DFT results

Compound & Symmetry & System & Theory & Result \\
\hline
CaY2O2 & I4/mmm & pH: 7 & a Pourbaix diagram (r²SCAN+rVV10, with tabulated energies of ions and oxides) & Gibbs free energy relative to the stable Pourbaix phases at 1.23 V and pH 7 3.07 eV/atom; fraction of non-O, non-H atoms dissolved or released as gas at pH 7 and 1.23 V 100 %; Pilling–Bedworth ratio for the O-containing solids formed at pH 7 and 1.23 V 0.0 \\
ordered Mg0.8Zn0.2Se & P2_1, no. 4 & temperature: 300, grain: 20 & HSE06 & largest eigenvalue of the κ_l tensor at 300 K (HSE06 + BTE) 12.77 W/m·K; Tr(κ_L)/3 of the isotope-pure crystal at 300 K from the phonon Boltzmann equation with HSE06 12.42 W/m·K; Γ_4ph/Γ_total of heat-carrying modes (300 K, BTE, HSE06) 14.4 %; phonon mean-free-path at a normalised accumulated thermal conductivity of 0.5 at 300 K (Peierls–Boltzmann equation, HSE06) 128.0 nm; BTE-calculated a-axis lattice thermal conductivity κ_L at T = 300 K at the HSE06 level 11.44 W/m·K; HSE06 phonon thermal conductivity in the b direction at 300 K from Boltzmann transport theory 12.77 W/m·K \\